Computed values

Q: What does DFT (PBEsol) give for CsMgAs in P4/nmm?
A: The average volume per atom is 30.0 Å^3/atom.

Q: What does rMS-RPBEl give for Nb2CSi in Pmm2?
A: The average volume per atom is 14.5 Å^3/atom.

Q: What does AM05 give for CdSc3N in Pm-3m?
A: The average volume per atom is 17.3 Å^3/atom.

Q: What does rVV10 give for BaGe2Br6 in C2/m?
A: The average volume per atom is 33.8 Å^3/atom.

Task: estimate the r2SCAN+rVV10 result for Sr3PbO4 in Amm2.
Answer: average volume per atom 17.2 Å^3/atom

Q: What does DFT (PBEsol) give for KNaCu2Se2 in P-3m1 (-2% (0001) biaxial strain)?
A: The average volume per atom is 21.0 Å^3/atom.

Task: estimate the optB88-vdW result for LaIn2Ge2 in P-3m1.
Answer: average volume per atom 26.8 Å^3/atom

Task: estimate the PET-OMat-S (machine-learned potential) result for VCo2Zn in P4/mmm.
Answer: average volume per atom 11.9 Å^3/atom

Task: estimate the PET-OMat-S (machine-learned potential) result for LuAgSe2 in P2/m.
Answer: average volume per atom 25.8 Å^3/atom

Task: estimate the HISS result for Cd4HgSTe4 in R3m.
Answer: average volume per atom 32.7 Å^3/atom

Task: estimate the BEEF-vdW result for NbInGa in Cmcm.
Answer: average volume per atom 18.9 Å^3/atom

Task: estimate the r2SCAN+SOC result for Hf3ZrGe4Sb4 in I4mm.
Answer: average volume per atom 20.8 Å^3/atom

Q: What does DFT (PBEsol) give for CuInSnTe3Se in P1?
A: The average volume per atom is 30.2 Å^3/atom.

Task: estimate the HISS result for BaCu2BP in I4mm.
Answer: average volume per atom 17.7 Å^3/atom

Q: What does DFT (PBEsol) give for Mg2Cd3HgTe6 in P3m1?
A: The average volume per atom is 33.9 Å^3/atom.

Task: estimate the DFT (PBEsol) result for Heusler Co2MnGa in Fm-3m.
Answer: average volume per atom 11.2 Å^3/atom

Q: What does DFT (r2SCAN) give for BaBO3 in P1?
A: The average volume per atom is 15.7 Å^3/atom.

Q: What does vdW-DF give for ZrSnSSe3 in P3m1 (at a pressure of 2 GPa)?
A: The average volume per atom is 26.0 Å^3/atom.

Task: estimate the TPSSh result for Cd2PbS2Te in P3m1.
Answer: average volume per atom 32.5 Å^3/atom

Q: What does mBEEF give for SnPbHgO2Cl2 in Cm?
A: The average volume per atom is 23.3 Å^3/atom.

Task: estimate the Tersoff (force field) result for alpha-BeO (-2% (10-10) biaxial strain).
Answer: average volume per atom 7.2 Å^3/atom
Experimentally, unstrained BeO (P63mc) has a volume of 6.90 Å³/atom (diffraction).

Q: What does AM05 give for NaCl-type YSb?
A: The average volume per atom is 28.7 Å^3/atom.
In experiments on it, the volume is 29.28 Å³/atom (diffraction).

Q: What does r2SCAN+rVV10 give for Zn2Cd2SeS3 in P1?
A: The average volume per atom is 22.0 Å^3/atom.

Q: What does optPBE-vdW give for WMo2Mn in Imm2?
A: The average volume per atom is 14.8 Å^3/atom.